compound, space group, system, method, remark, result, expt.
Co3O5B, Pbam, -, "r2SCAN+U with the gap of HSE06, with independent particles", -, "k (film, λ = 365 nm) 0.25; real part of the film's complex refractive index at 365 nm 2.75", -
CuAl2AsSe2, I-4m2, -, a fit to the RPA's screening (on r2SCAN's bands), -, inverse range of the dielectric screening 1.21 Å⁻¹, -
ZrGd2O5, C2/c, -, HSE06, -, computed minimum direct band gap 4.72 eV, -
Sc2MgTe4 (311), Fd-3m, -, r2SCAN, -, E_surf 0.52 J/m2, -
KVO3 (potassium vanadium trioxide), Pbcm, -, r2SCAN, -, volume per atom 15.7 A^3/atom, volume 15.87 Å³/atom (diffraction)
Mg6SeS5, C2/m, -, HSE06, -, "HSE06 lattice thermal conductivity in the a direction at 300 K from the phonon BTE 6.02 W/(m·K); b-axis lattice thermal conductivity at 300 K (HSE06, phonon BTE) 5.67 W/(m·K); component of the lattice thermal conductivity tensor along c at 300 K (DFT-HSE06, BTE) 6.06 W/(m·K); HSE06 BTE mean free path Λ50 at 50% thermal conductivity accumulation at 300 K 38.1 nm; directionally averaged lattice thermal conductivity κL of the isotopically pure crystal at 300 K from the HSE06 phonon BTE 5.92 W/(m·K); four-phonon scattering fraction for heat-carrying phonons at 300 K (BTE, HSE06) 10.5 %", -
PtTi2 (112), I4/mmm, -, r2SCAN, -, work function Φ 3.87 eV, -
double perovskite barium manganese tungstate, -, temperature: 300, Boltzmann equation in PBEsol, without scattering by spins, average lattice thermal conductivity at 300 K from the Boltzmann transport equation (PBEsol) 2.56 W/(m·K); PBEsol Boltzmann-transport lattice thermal conductivity κl along the lowest-κ direction at 300 K 2.56 W/(m·K); PBEsol-BTE phonon thermal conductivity anisotropy factor (maximum/minimum) at T = 300 K 1.00, -
Ti4GaC3, P63/mmc, -, "r2SCAN, from the Fermi surface", -, average plasma frequency ωp 3.13 eV, -
Al2InP3, Imm2, -, r2SCAN, -, magnetic moment per atom 0.00 μ_B/atom, -
InY4N3, P6_3/mmc, -, Boltzmann equation in r2SCAN, -, "Wigner coherence term as a fraction of the total lattice thermal conductivity at 300 K (r2SCAN, Boltzmann transport) 2.75 %; mode-averaged phonon linewidth normalized by frequency at 300 K with the r2SCAN meta-GGA 1.5 %", -
Cu2CdSiSe4, Pmn21, -, r2SCAN, -, LTC in the direction of easiest heat flow at 300 K from the phonon Boltzmann equation at the r2SCAN level 3.12 W/(m·K), -